First-principles data

Compound  Space group  System  Theory  Remark  Result  observed
EuAuSb  #194  -  PBEsol  -  unit cell dimension a 4.666 Å; unit-cell parameter c 8.066 Å  a = 4.669, c = 8.486 Å (diffraction)
FeSi-type osmium monosilicide  -  using the r²SCAN-relaxed structure  DD-r2SCANH  -  calculated Eg (direct) 0.89 eV  band gap 0.34 eV (cubic FeSi type, 300 K)
cubic thallium manganese trichloride  -  -  PBE  -  unit cell dimension a 5.038 Å  a = 5.025 Å (X-ray powder photographs)
hexagonal perovskite Ba5Nb4O15  -  geometry optimized at the r²SCAN-D4 level  r2SCAN  -  electronic dielectric constant 4.65  -
CaCuP2O7  #14  -  PBE0  -  cell volume per atom 12.0 Å³/atom  volume 11.77 Å³/atom (diffraction)
alpha-AgGaO2  R-3m  -  RPBE  -  polycrystalline shear modulus G 43.3 GPa; Young's modulus (isotropic average) 116 GPa; polycrystalline Poisson's ratio ν 0.341; elastic stiffness c11 199 GPa; elastic stiffness c12 73.9 GPa; elastic stiffness c13 56.9 GPa  -
Mn3Ta2O8  #88  -  r2SCAN  -  site-resolved spin magnetic moment of Mn 4.21 Bohr magnetons  -
Pr2Te4O11  #15  -  B3LYP  4f levels left out  calculated Eg (direct) 5.23 eV  -
CoBr2  P-3m1  -  vdW-DF-cx  -  unit cell dimension a 3.654 Å; unit-cell parameter c 5.996 Å  a = 3.728 Å (CdI2 type)
Bi2Mo3O12 (dibismuth trimolybdenum dodecaoxide)  #14  -  r2SCAN+D4  -  calculated band-gap energy 2.83 eV  band gap 2.88 eV
UO  Fm-3m  -  r2SCAN+D3  -  net magnetization 1.06 Bohr magnetons per atom  -
AlH3  R-3c  -  LAK  -  cell volume per atom 8.7 Å³/atom  AlH3 (Pnnm): volume 9.52 Å³/atom (293 K, diffraction)
L12 LaPd3  -  -  vdW-DF3-opt2  -  cell volume per atom 18.4 Å³/atom  volume 18.89 Å³/atom (diffraction)
Pb4FeSb6S14  P21/c  -  HSEsol  -  elastic stiffness c33 57.0 GPa; elastic stiffness c44 22.5 GPa; elastic stiffness c66 12.2 GPa  -
C15 GdRh2  -  -  BEEF-vdW  -  cell volume per atom 18.5 Å³/atom  -
ZrW2O8  P213  on the r2SCAN structure  HSE06 with spin-orbit coupling  -  calculated Eg (direct) 5.24 eV  band gap 4.0 eV (powder)
c-boron monoarsenide  -  -  PBEsol  -  zone-centre transverse optical phonon frequency 691 cm-1  zone-centre TO phonon 704 cm⁻¹ (zincblende, 11B-dominated mode in natural-isotope BAs, no LO-TO splitting observed, Raman spectroscopy)
ferroelectric tin hypothiodiphosphate  -  -  r2SCAN+rVV10  -  unit cell dimension a 6.541 Å; lattice constant b 7.460 Å; unit-cell parameter c 11.526 Å; unit-cell angle β 123.87 °  a = 6.529, b = 7.485, c = 11.317 Å (on the paper's own axes)
ZrSeS  #156  r2SCAN+rVV10 optimized structure  QSGW with the vertex  -  calculated band-gap energy 1.58 eV  ZrSeS (P-3m1): band gap 1.46 eV (single crystal, n-type, approximate)
HoPO4 (holmium orthophosphate)  #141  -  vdW-DF2  -  polycrystalline shear modulus G 63.4 GPa; Young's modulus (isotropic average) 165 GPa; polycrystalline Poisson's ratio ν 0.300; elastic stiffness c11 259 GPa; elastic stiffness c12 25.3 GPa; elastic stiffness c13 90.0 GPa  Young's modulus 170 GPa (polycrystal, 98% dense), Poisson's ratio 0.299 (polycrystal, 98% dense)
tetragonal iron monotelluride  -  -  HSEsol  -  calculated band-gap energy 1.57 eV  -
Ga2SnGeS6  #43  -  HSE06  -  formation energy per atom -0.57 eV/atom  -
skutterudite cobalt triantimonide  -  -  PBE0  -  calculated Eg (direct) 1.33 eV  band gap 0.03 eV (skutterudite, ultraviolet photoemission spectroscopy)
rock-salt RbF  Fm-3m  -  HSEsol  -  εs 6.6  static permittivity 6.5 (NaCl structure, 300 K, 500 Hz to 20 MHz)